Simulation summary

Task: estimate the HSE12+SOC result for YRu2GeSi (#107).
Answer: calculated band gap 0.00 eV

Q: What does GGA-PBEsol give for the Cu-In compound Cu2In (#160)?
A: The calculated band gap is 0.00 eV.

Task: estimate the HSE06 hybrid DFT result for lanthanum diselenide (#71).
Answer: calculated band gap 1.88 eV
Experiment gives LaSe2 (P21/c) a band gap of 1.06 eV (film, optical transmission).

Q: What does MN12-SX give for ruthenium tetroxide (#121) (P = 1.5 GPa)?
A: The calculated band gap is 3.83 eV.

Task: estimate the GGA-PBEsol result for the Co-Cu-Al compound Co3CuAl2 (#99) (-1.5% (001) biaxial strain).
Answer: calculated band gap 0.00 eV

Q: What does HSE06 hybrid DFT give for BaCaAs2 (barium calcium arsenide) (#187)?
A: The calculated band gap is 0.54 eV.

Q: What does GGA-PBEsol give for GaAl3N3As (Pm)?
A: The calculated band gap is 0.00 eV.

Q: What does B1WC give for Hg2CdTe3 (mercury cadmium telluride) (#44)?
A: The calculated band gap is 0.30 eV.

Task: estimate the r2SCANh result for Sr2PdSe (strontium palladium selenide) (#166) (lattice parameters set to Ba2PdSe values).
Answer: calculated band gap 1.31 eV

Q: What does HSE06 hybrid DFT give for half-Heusler MgAuSn (#216)?
A: The calculated band gap is 0.00 eV.

Task: estimate the CAM-B3LYP result for Al2PSb (R3m).
Answer: calculated band gap 3.69 eV

Q: What does HSEsol give for YZrSnC (P-3m1)?
A: The calculated band gap is 0.00 eV.

Q: What does HSE06 hybrid DFT give for NaBeP (P4/nmm)?
A: The calculated band gap is 2.25 eV.

Task: estimate the TASK result for In3Al2As5 (indium aluminum arsenide) (#119) (lattice parameters set to In3Al2P5 values).
Answer: calculated band gap 1.87 eV

Task: estimate the WC result for AgCuTlInSe4 (#82).
Answer: calculated band gap 0.00 eV

Task: estimate the HSE06 hybrid DFT result for Ba2BiNbO6 (barium bismuth niobium oxide) (#148) (+1% (0001) biaxial strain).
Answer: calculated band gap 3.19 eV
Experiment gives Ba2BiNbO6 (double perovskite, R-3) a band gap of 2.8 eV (film, 300 K, UV-vis-NIR absorption).

Q: What does r2SCAN meta-GGA give for NbSnS2Se2 (P-3m1) (-1.2% biaxial strain in the (0001) plane)?
A: The calculated band gap is 0.00 eV.

Task: estimate the HSE06 hybrid DFT result for In7PAs6 (#160) (uniaxial ε_[11-20] = +2%, ε⊥ = 0).
Answer: calculated band gap 0.32 eV

Task: estimate the r2SCAN meta-GGA result for GaAl2N3 (gallium aluminum nitride) (#129) (P = 20 GPa).
Answer: calculated band gap 3.54 eV
Experiment gives GaAl2N3 (alloy, P63mc) a band gap of 4.87 eV (film, optical transmittance and reflectance).

Task: estimate the revM06 result for Sr4BaTe5 (strontium barium telluride) (#139).
Answer: calculated band gap 3.75 eV

Task: estimate the r2SCAN meta-GGA result for KLuO2 (P63/mmc).
Answer: calculated band gap 4.26 eV

Q: What does BEEF-vdW give for perovskite gadolinium scandate?
A: The calculated band gap is 3.24 eV.

Q: What does HSE06 hybrid DFT give for InGaYP3 (indium gallium yttrium phosphide) (#186)?
A: The calculated band gap is 1.37 eV.

Task: estimate the r2SCAN meta-GGA result for CdZnS2 (cadmium zinc sulfide) (#156).
Answer: calculated band gap 1.87 eV

Task: estimate the TM result for delafossite silver aluminate (#166) (+1.6% (10-10) biaxial strain).
Answer: calculated band gap 1.35 eV
Measurements on unstrained AgAlO2 (3-layer polytype, R-3m) find a band gap of 3.2 eV (powder, diffuse reflectance).

Task: estimate the HSE06 hybrid DFT result for the Ni-Cu compound NiCu4 (#87) (+2.4% (001) biaxial strain).
Answer: calculated band gap 0.00 eV
Measurements on unstrained Cu0.8Ni0.2 (alloy) find a band gap of 0 eV (metallic, no gap).

Q: What does HSE06+D3(BJ) give for AlAsSiS (P3m1)?
A: The calculated band gap is 1.42 eV.

Q: What does M05-2X give for Na2Li2SrP2 (R-3m)?
A: The calculated band gap is 3.73 eV.

Q: What does rev-vdW-DF2 give for B3N2Sb (R32)?
A: The calculated band gap is 0.41 eV.

Q: What does TPSSh give for Zn3CdSSe2Te (P1)?
A: The calculated band gap is 1.86 eV.

Q: What does r2SCAN+SOC give for the V-W compound V3W5 (#229)?
A: The calculated band gap is 0.00 eV.

Task: estimate the r2SCAN meta-GGA result for LiSrP (lithium strontium phosphide) (#187) (-1.2% (11-20) biaxial strain).
Answer: calculated band gap 1.17 eV